DFT results

Task: estimate the PBE result for PbSrTi2O6 [P4/mmm] (on the lattice of BaSrTi2O6).
Answer: calculated lowest direct bandgap 1.930 eV

Q: What does LDA give for Ba2TiSnO6 [Fm-3m] (external pressure of 6 GPa)?
A: The calculated lowest direct bandgap is 3.332 eV.

Task: estimate the rev-vdW-DF2 result for Bi2O2Te [R3m] (external pressure of 8 GPa).
Answer: calculated lowest direct bandgap 0.501 eV

As measured, GaAl2N3 (alloy, P63mc) has a band gap of 4.87 eV (film, optical transmittance and reflectance).
Task: estimate the HSE06@PBE result for GaAl2N3 [Cm] (uniaxial [100] strain of +3%, laterally clamped).
Answer: calculated lowest direct bandgap 4.117 eV

Q: What does LDA give for ordered Ga0.5Al0.5N [P4/mmm] (biaxially strained by -0.8% in the (001) plane)?
A: The calculated lowest direct bandgap is 2.324 eV.

Task: estimate the PBEsol result for Ba2ZnSb2 [Ibam] (biaxially strained by +1% in the (001) plane).
Answer: calculated lowest direct bandgap 0.491 eV

When unstrained TiO2 (rutile, P42/mnm) is measured, the smallest direct gap is 3.2 eV.
Q: What does vdW-DF2 give for rutile (TiO2) (biaxially strained by +1.5% in the (110) plane)?
A: The calculated lowest direct bandgap is 1.621 eV.

Q: What does HSE06@PBE give for BaSrZrSnO6 [F-43m] (+1.6% biaxial strain in (001), no Poisson relaxation)?
A: The calculated lowest direct bandgap is 5.791 eV.

In the lab, BP (F-43m) shows a smallest direct gap of 4.25 eV (film, photo- and electroreflectance).
Task: estimate the PBE result for c-BP.
Answer: calculated lowest direct bandgap 3.392 eV

Q: What does HSE06 give for ordered Cd0.5Zn0.5S [P-4m2]?
A: The calculated lowest direct bandgap is 2.369 eV.

Task: estimate the HSE06@PBE result for a 2D slab of GeSe.
Answer: calculated lowest direct bandgap 1.253 eV

Q: What does HSE06+D3(BJ) give for BaCaTi2O6 [P4/mmm] (+0.5% biaxial strain in the (001) plane)?
A: The calculated lowest direct bandgap is 3.554 eV.

In the lab, unstrained CsPbCl2Br (alloy, Pnma) shows a band gap of 2.88 eV.
Q: What does PBE0 give for CsPbCl2Br perovskite [P4/mmm] (+2.4% biaxial strain in (100), no Poisson relaxation)?
A: The calculated lowest direct bandgap is 3.547 eV.

Q: What does GLLB-SC give for BaAl2ZrO6 [R32]?
A: The calculated lowest direct bandgap is 5.642 eV.

Q: What does HSE06@PBE give for a 2D slab of LiBiCl4 (biaxially strained in plane by +1.5%)?
A: The calculated lowest direct bandgap is 4.017 eV.

Task: estimate the PBE result for cubic PbTiO3 (optimization started from an orthorhombic Pmmm cell).
Answer: calculated lowest direct bandgap 1.667 eV

Q: What does HSE06@PBE give for ordered Ge0.5Sn0.5O2 [P21/c] (biaxially strained by +0.8% in the (001) plane)?
A: The calculated lowest direct bandgap is 2.393 eV.

Q: What does PBEsol give for Bi2ScAlO6 [P4/mmm]?
A: The calculated lowest direct bandgap is 0.983 eV.

Q: What does RPBE give for PbZrO3 [Amm2]?
A: The calculated lowest direct bandgap is 3.029 eV.

As measured, In2Ge2O7 (C2/m) at ambient pressure has a band gap of 4.43 eV.
Task: estimate the PBEsol result for monoclinic In2Ge2O7 (external pressure of 1.5 GPa).
Answer: calculated lowest direct bandgap 2.050 eV

Task: estimate the GW (G₀W₀@PBEsol) result for AlBN2 [P3m1].
Answer: calculated lowest direct bandgap 6.622 eV

Task: estimate the LDA+SOC result for ordered Mg0.5Hg0.5Cl2 [P-4m2].
Answer: calculated lowest direct bandgap 2.139 eV

Q: What does PBE0@PBE give for GeSiO4 [F-43m]?
A: The calculated lowest direct bandgap is 6.815 eV.

Q: What does vdW-DF give for Y4MgZnSe8 [F-43m] (external pressure of 2 GPa)?
A: The calculated lowest direct bandgap is 0.825 eV.